With HSE06, we obtain for LaYCu2In6 in No. 38 a mean atomic volume of 23 Å³/atom.
Calculations on Al3B2P3N2 in No. 160 with PBEsol yield a mean atomic volume of 13 Å³/atom.
In the lab, K3TaS4 (Pnma) shows a volume of 29.71 Å³/atom (293 K, diffraction). With PBEsol, we obtain for K3TaS4 in P-43m a mean atomic volume of 57 Å³/atom.
With HSE06, we obtain for In2Te in Cmcm a mean atomic volume of 31 Å³/atom.
With PET-MAD-S 1.6 (machine-learned potential), we obtain for YTeF in No. 63 a mean atomic volume of 25 Å³/atom.
Calculations on MgLa2Al in No. 123 with HSE06 yield a mean atomic volume of 29 Å³/atom.
In the lab, unstrained PtMn (P4/mmm) shows a volume of 14.66 Å³/atom (diffraction). Calculations on PtMn in No. 123 (+0.75% biaxial strain in the (110) plane) with PBEsol yield a mean atomic volume of 14 Å³/atom.
With optB86b-vdW, we obtain for CoNi3 in No. 139 a mean atomic volume of 11 Å³/atom.
With PBEsol, we obtain for BaCu2 in No. 191 a mean atomic volume of 23 Å³/atom.
With rVV10, we obtain for SiH3Br in Cmc21 a mean atomic volume of 17 Å³/atom.
With PBEsol+D3(BJ), we obtain for Ga4B2As3Sb3 in No. 156 (+1% biaxial strain in the (0001) plane) a mean atomic volume of 22 Å³/atom.
With r2SCAN+SOC, we obtain for LaZrZn2Sb2 in P-3m1 a mean atomic volume of 23 Å³/atom.
Calculations on Ti4ZnCoN2 in No. 38 (+2.4% biaxial strain in the (010) plane) with HISS yield a mean atomic volume of 12 Å³/atom.
With HISS, we obtain for OsPt5 in Cmmm a mean atomic volume of 15 Å³/atom.
With HSE06, we obtain for Ta5Pt in C2/m (-0.75% biaxial strain in the (100) plane) a mean atomic volume of 17 Å³/atom.
With r²SCAN, we obtain for Ca2CuPtN in No. 123 a mean atomic volume of 18 Å³/atom.
Calculations on ZrTi3Au4 in No. 99 with PBEsol yield a mean atomic volume of 17 Å³/atom.
Experimentally, BaMn2P2 (I4/mmm) has a volume of 21.29 Å³/atom (diffraction). With PBEsol, we obtain for BaMn2P2 in P-3m1 a mean atomic volume of 18 Å³/atom.
Calculations on CaNiCu2 in No. 160 with HISS yield a mean atomic volume of 18 Å³/atom.
Calculations on La2PtAgZn4 in No. 38 with r²SCAN yield a mean atomic volume of 20 Å³/atom.
With PET-OMat-S (machine-learned potential), we obtain for CsRbK2ZnP2 in No. 160 a mean atomic volume of 39 Å³/atom.
Calculations on HfIrCu in No. 63 with r²SCAN yield a mean atomic volume of 16 Å³/atom.
With HSE06, we obtain for zinc-blende SiGe a mean atomic volume of 21 Å³/atom.
Calculations on Sc2NS in No. 194 with LDA yield a mean atomic volume of 14 Å³/atom.
Calculations on RaCd2As2 in P-3m1 with PET-MAD-S 1.6 (machine-learned potential) yield a mean atomic volume of 29 Å³/atom.
Calculations on Sc2Mn3Fe in No. 166 with r²SCAN (remark: doubtful) yield a mean atomic volume of 14 Å³/atom.
In the lab, unstrained ZrSi (Cmcm) shows a volume of 17.49 Å³/atom (diffraction). Calculations on β-ZrSi in Cmcm (+1% biaxial strain in the (010) plane) with HISS yield a mean atomic volume of 18 Å³/atom.
Calculations on V2Ni in No. 69 (+2% biaxial strain in the (010) plane) with r²SCAN yield a mean atomic volume of 12 Å³/atom.
With HSE06, we obtain for Pt3Pd in No. 139 (+3% biaxial strain in the (001) plane) a mean atomic volume of 15 Å³/atom.
With PBEsol, we obtain for AlCoB in No. 129 a mean atomic volume of 10 Å³/atom.
With optB88-vdW, we obtain for Pt5Au in P4/mmm (+2.4% biaxial strain in the (001) plane) a mean atomic volume of 16 Å³/atom.
Calculations on Mg3ZnS4 in I-42m with r2SCAN+rVV10 yield a mean atomic volume of 22 Å³/atom.